At the r2SCAN+U level, Al2VO4(PO4) in P2221, #17 shows a volume of 16.3 Å³/atom.

According to r2SCAN+rVV10, NbOCl2 in C2 has a volume of 20.1 Å³/atom.

At the r2SCAN+D4 level, SbSeOF7 in P21/m, #11 shows a volume of 15.1 Å³/atom.

Measurements on SiP2 (Pa-3) find a volume of 15.36 Å³/atom (diffraction). At the r2SCAN+rVV10 level, SiP2 (silicon diphosphide) in Cmm2, #35 shows a volume of 18.1 Å³/atom.

According to hybrid DFT (HSE06), CsTlHfO3 in Amm2, #38 has a volume of 20.4 Å³/atom.

At the DFT (r2SCAN) level, Gd5O4(SeO3)2Br3 in C2/m, #12 shows a volume of 17.3 Å³/atom.

According to DFT (r2SCAN), MgH(BH4) in P21, #4 has a volume of 9.0 Å³/atom.

At the DFT (PBEsol) level, KCr4S8 in P-6m2, #187 shows a volume of 20.4 Å³/atom.

In experiments on BaNi2(PO4)2 (R-3), the volume is 11.98 Å³/atom (173 K, diffraction). According to r2SCAN+U, BaNi2(PO4)2 in R-3, #148 has a volume of 12.0 Å³/atom.

At the DFT (r2SCAN) level, Cs2CdF4 in I4/mmm, #139 shows a volume of 21.1 Å³/atom.

According to r2SCAN+rVV10, Pb(OH)4 in I41, #80 has a volume of 9.2 Å³/atom.

In experiments on Ba2GeSe4 (P21/m), the volume is 30.72 Å³/atom (diffraction). According to DFT (PBE), Ba2GeSe4 in P21/m has a volume of 33.6 Å³/atom.